Simulation summary

B20 FeGe (P213) / DFT (r2SCAN) (remark: without LO-TO splitting) / maximum zone-center phonon frequency (no LO-TO splitting) 285 cm^-1 [observed: highest zone-centre phonon = 290 cm⁻¹ (cubic B20, single crystal, far-infrared reflectivity)]